Computed values

formula & space group & case & theory & remark & result & experimental value \\
\hline
Hg3Ta2O2F8 & P21/c & - & r²SCAN+rVV10 & - & energy of formation -2.64 eV per atom & - \\
PtMgLi$_{2}$ & F$\bar{4}$3m & - & DFT-r2SCAN & - & share of sunlight that a flat surface absorbs 28 %; plasmonic quality −ε1/ε2 at 633 nm 0.90; reflectance at 633 nm 70 %; transmittance of daylight through a film 10 nm thick 36 %; contrast of the reflectance between polarisations at 633 nm 0 points; mean ε2 of the transitions between bands from 800 to 2500 nm 31.0 & - \\
HfIn$_{2}$Br$_{6}$ & P$\bar{3}$ & - & r²SCAN+rVV10 & - & volume 31.7 Å³ per atom & - \\
Ti$_{4}$O$_{5}$ & I4/m & compare: mixture & PBE against the same mixture & - & energy in PBE above the mixture of its competing phases 42 meV per atom & - \\
EuOsB4 & Cmmm & - & DFT-r2SCAN & - & volume 10.5 Å³ per atom & - \\
RaGe$_{2}$Br$_{6}$ & P4/mmm & - & r²SCAN+rVV10 & - & energy of formation -1.13 eV per atom & - \\
ZnTi$_{2}$N MAX phase & - & - & anisotropic Eliashberg theory in PBEsol & - & superconducting temperature by anisotropic Eliashberg theory 1.0 K & - \\
RuP$_{8}$ & C2/m & - & r²SCANh & - & energy of formation -0.25 eV per atom & - \\
Zn3(BO3)2 & P-1 & - & DFT-r2SCAN & - & volume 11.6 Å³ per atom & Zn3(BO3)2 (Cc): volume = 11.16 Å³/atom (diffraction) \\
InRhK$_{2}$H$_{6}$ & Fm$\bar{3}$m & - & DFT-HSE06 & - & net moment 0.00 μB per atom & - \\
LiSbTeO$_{6}$ & R3 & - & DFT-r2SCAN & - & mean electron mass 0.53 electron masses & - \\
SbTeI & P3m1 & - & r²SCAN+rVV10 & - & energy of formation -0.26 eV per atom & SbTeI (C2/m): formation enthalpy = -55.9 kJ/mol (at 298 K, by electromotive force measurements) \\
AlScCO & R$\bar{3}$m & - & DFT-r2SCAN & - & energy of formation -1.90 eV per atom & - \\
GeP & P63/mmc & - & r²SCAN+rVV10 & - & volume 22.1 Å³ per atom & GeP (C2/m): volume = 20.75 Å³/atom (90 K, diffraction) \\
LiAgSn2Te3 & R3m & - & DFT-PBE & - & volume 29.4 Å³ per atom & - \\
PdKRbP$_{2}$ & Cmcm & element: Rb & r²SCAN, harmonic & - & root-mean-square displacement of Rb along one axis at 298 K by r2SCAN 0.176 Å & - \\
Zr3Ga & Pm-3m & - & DFT-r2SCAN & - & density 6.96 g/cm³; energy above competing phases 47 meV/atom; states at Fermi level 0.65 per eV per atom & - \\
Sr$_{2}$SiSeS$_{3}$ & P2$_{1}$ & - & r²SCAN, of the electrons alone, at long wavelengths & - & refractive index 2.104; birefringence 0.024 & - \\
DyGaO3 & P63cm & - & DFT-r2SCAN & 4f moments left out & net moment 0.00 μB per atom & - \\
BiI$_{3}$ & R$\bar{3}$c & - & perturbation theory for the dielectric response (r²SCAN) & - & electronic permittivity behind the polarons 7.81 & - \\
AlThGe & P6$_{3}$/mmc & - & DFT-PBEsol & - & density 8.41 g/cm³; states at Fermi level 0.81 per eV per atom & - \\
Ag$_{3}$Mg$_{5}$Sb & P6$_{3}$/mcm & - & DFT-r2SCAN & - & width of the hyperbolic range of photon energy 0.00 eV; chroma C* 1; lightness L* 92; redness a* 0.00; yellowness b* 0.00; least plasma energy over polarisations 4.52 eV & - \\
Al$_{3}$Li$_{2}$O$_{4}$N & R$\bar{3}$m & - & DFT-r2SCAN & - & density 3.56 g/cm³; energy above competing phases 38 meV/atom; cohesive energy 5.67 eV/atom & - \\
YThTe4Cl & I4mm & - & r²SCAN+rVV10 & - & width of the hyperbolic range of photon energy 1.11 eV; chroma C* 6; lightness L* 67; redness a* -6; yellowness b* 0.00; least plasma energy over polarisations 0.16 eV & - \\